PET-OMat-S (machine-learned potential) run on Li2GaInO4 (C2/m) finished: lowest ω_opt(Γ) (< 0 if imaginary) = 143.4 cm⁻¹
MACE-MPA-0 (machine-learned potential) run on In2GaAlS6 (R3) finished: lowest ω_opt(Γ) (< 0 if imaginary) = 56.25 cm⁻¹
PET-OMAD-S+D3(BJ) (machine-learned potential) run on Ga4Te2SeS (P3m1) finished: lowest ω_opt(Γ) (< 0 if imaginary) = 26.20 cm⁻¹
Tersoff (force field) run on ordered Ge0.125Si0.875 (Amm2) finished: lowest ω_opt(Γ) (< 0 if imaginary) = 136.8 cm⁻¹
PBEsol run on In2GaP3 (Imm2), under uniaxial strain of -2.4% in the [001] direction, other dimensions fixed finished: lowest ω_opt(Γ) (< 0 if imaginary) = 66.27 cm⁻¹
PBE run on α-sodium aluminate (R-3m), uniaxially strained by +1% along [1-100] finished: lowest ω_opt(Γ) (< 0 if imaginary) = 187.2 cm⁻¹, average electronic part of the relative permittivity = 2.980, isotropically averaged refractive index n(λ → ∞) = 1.726; vs measured: unstrained NaAlO2 (Pna21): refractive index 1.566 (at 589 nm)
MACE-MPA-0+D3(BJ) (machine-learned potential) run on In2Ga2AlSb5 (R3m), +0.75% (0001) biaxial strain finished: lowest ω_opt(Γ) (< 0 if imaginary) = 27.56 cm⁻¹
PBE run on NiAs-type titanium monosulfide, +0.75% (0001) biaxial strain finished: lowest ω_opt(Γ) (< 0 if imaginary) = 238.2 cm⁻¹
PBE run on HfAl (P-6m2) finished: lowest ω_opt(Γ) (< 0 if imaginary) = 148.8 cm⁻¹
PBE run on BaCaHf2O6 (Pmm2) finished: lowest ω_opt(Γ) (< 0 if imaginary) = 71.30 cm⁻¹, average electronic part of the relative permittivity = 4.412, isotropically averaged refractive index n(λ → ∞) = 2.101
PBEsol run on AgLiCl2 (R-3m) finished: lowest ω_opt(Γ) (< 0 if imaginary) = 85.24 cm⁻¹
PBE+D3(BJ) run on chalcopyrite cadmium silicon arsenide finished: lowest ω_opt(Γ) (< 0 if imaginary) = 40.06 cm⁻¹
r2SCAN run on ordered Mg0.5Zn0.5O (Pmc21), uniaxially strained by +1% along [100] finished: lowest ω_opt(Γ) (< 0 if imaginary) = 101.5 cm⁻¹, average electronic part of the relative permittivity = 3.394, isotropically averaged refractive index n(λ → ∞) = 1.842
PBE run on 4H-silicon carbide, initial structure: P63mc finished: lowest ω_opt(Γ) (< 0 if imaginary) = 190.9 cm⁻¹, average electronic part of the relative permittivity = 7.125, isotropically averaged refractive index n(λ → ∞) = 2.669, ne − no = 0.055; vs measured: electronic permittivity 6.78 (4-layer polytype, along c, fit to measured refractive indices), refractive index 2.6 (4H); SiC (4-layer polytype, P63mc): size of the birefringence 0.0543 (doped, at 584 nm, interference fringes in a prism)
SevenNet-0 (machine-learned potential) run on thiospinel CuNi2S4 finished: lowest ω_opt(Γ) (< 0 if imaginary) = 80.83 cm⁻¹
PBEsol run on InVC2 (P63mc) finished: lowest ω_opt(Γ) (< 0 if imaginary) = 54.18 cm⁻¹
PBEsol run on NbH (I4/mmm) finished: lowest ω_opt(Γ) (< 0 if imaginary) = -327.4 cm⁻¹
MACE-MPA-0 (machine-learned potential) run on CdInAlO4 (R3m), uniaxially strained by -1.5% along [0001] finished: lowest ω_opt(Γ) (< 0 if imaginary) = 71.89 cm⁻¹
PBEsol run on chalcopyrite CuBS2, (001) plane strained biaxially by +2.4%, remaining dimensions unchanged finished: lowest ω_opt(Γ) (< 0 if imaginary) = 93.52 cm⁻¹, average electronic part of the relative permittivity = 8.447, isotropically averaged refractive index n(λ → ∞) = 2.906
PBEsol run on LiPd (P-6m2), +3% biaxial strain in the (10-10) plane finished: lowest ω_opt(Γ) (< 0 if imaginary) = 152.2 cm⁻¹
PET-OMat-S (machine-learned potential) run on HMnO2 (Cmcm) finished: lowest ω_opt(Γ) (< 0 if imaginary) = -1292 cm⁻¹
PET-OMat-S+D3(BJ) (machine-learned potential) run on ordered MoS1.5Te0.5 (P3m1), uniaxially strained by +0.75% along [0001] finished: lowest ω_opt(Γ) (< 0 if imaginary) = 29.27 cm⁻¹
MACE-MPA-0 (machine-learned potential) run on HfZr2TiSi4 (Pmm2) finished: lowest ω_opt(Γ) (< 0 if imaginary) = 54.25 cm⁻¹
SevenNet-l3i5+D3(BJ) (machine-learned potential) run on Li2H2OS (Pm) finished: lowest ω_opt(Γ) (< 0 if imaginary) = -181.8 cm⁻¹